With DFT-PBE, we obtain for ScInB₂O₆ (R3̄) (SL with (m, n) = (1, 1)) a computed band gap of 4.20 eV.
With HSEsol, we obtain for a 2D sheet of GeSb₂STe₃ (parallel bilayer, Te-on-Te stacking) (remark: doubtful: the step to a band edge, which was taken from another method's bands, may not hold here) a computed band gap of 0.00 eV.
Calculations on Ta2NbVC2 (P3m1) (2 + 2 superlattice) with revPBE yield a computed band gap of 0.00 eV.
Calculations on TiVMo₂N₄ (P6̄m2) (SL with (m, n) = (1, 1)) with PW91 yield a computed band gap of 0.00 eV.
With HSE06@PBE, we obtain for wurtzite GaN (P63mc) a computed band gap of 3.20 eV. Experiment gives GaN (P63mc) a band gap of 3.39 eV (300 K).
Calculations on a sheet of PbHgTe2 (two layers, turned 180°, Te over Te) with r2SCAN+D3(BJ) (remark: doubtful) yield a computed band gap of 0.64 eV.
With DFT-PBE, we obtain for a 2D sheet of MoSe₂ a computed band gap of 1.52 eV.
Calculations on Ta4Se7S (Cm) with DFT (LDA) yield a computed band gap of 0.00 eV.
With PBE+D3(BJ), we obtain for a sheet of Cd2AsI (two layers, turned 180°, I over a hollow) (remark: doubtful: the gap is so narrow that the bands may be crossed or inverted) a computed band gap of 0.11 eV.
With PBEsol+D3, we obtain for ordered In₀.₂₅Al₀.₇₅As (Amm2) a computed band gap of 1.12 eV.
Calculations on ordered W₀.₅Mo₀.₅SeS (P6̄m2) (SL with (m, n) = (2, 2)) with HSE03 yield a computed band gap of 0.86 eV. As measured, W0.5Mo0.5SeS (alloy, P63/mmc) has an optical gap of 1.74 eV (nanostructure, UV-Vis absorbance).
Calculations on AlVSe₂S₂ (P2/m) (SL with (m, n) = (2, 2)) with PBE+D3(BJ) yield a computed band gap of 0.00 eV.
With GW (G0W0@PBE), we obtain for LaYO₃ (P3m1) (SL with (m, n) = (1, 1)) a computed band gap of 5.68 eV.
Calculations on a 2D sheet of PtSSe (bilayer, 180° twist, Se on top of S) with r2SCAN+rVV10 yield a computed band gap of 1.09 eV.
With DFT-PBEsol, we obtain for ordered Hf₀.₅Zr₀.₅WC (P3m1) (SL with (m, n) = (1, 1)) a computed band gap of 0.00 eV.
Calculations on K₂PtC₂ (P3̄m1) with HSE06@PBE yield a computed band gap of 1.70 eV.
Calculations on a 2D sheet of WSSe (2L, θ = 0°, S-over-hollow registry) with hybrid DFT (HSE06) yield a computed band gap of 1.53 eV.
Calculations on ordered Ga₀.₅Al₀.₅Sb₀.₅As₀.₅ (Cm) (SL with (m, n) = (2, 2)) with HSE06@PBE yield a computed band gap of 1.24 eV.
Calculations on ordered AlAs₀.₅P₀.₅ (P4̄m2) with DFT (r2SCAN) yield a computed band gap of 1.79 eV.
With DFT-PBEsol, we obtain for HfWN₂ (P3̄m1) a computed band gap of 0.00 eV.
Calculations on a 2D sheet of WTe₂ with LDA (VWN) yield a computed band gap of 1.09 eV.
With WC, we obtain for cubic CsCdCl₃ (Pm3̄m) a computed band gap of 1.61 eV. Measurements on CsCdCl3 (P63/mmc) find an optical gap of 4.75 eV (optical absorption).
Calculations on In2AlGaSSe3 (P3m1) (1 + 1 superlattice) with HSE06@PBE yield a computed band gap of 1.35 eV.
Calculations on RbLaHf2O6 (Amm2) with DFT-PBEsol yield a computed band gap of 3.39 eV.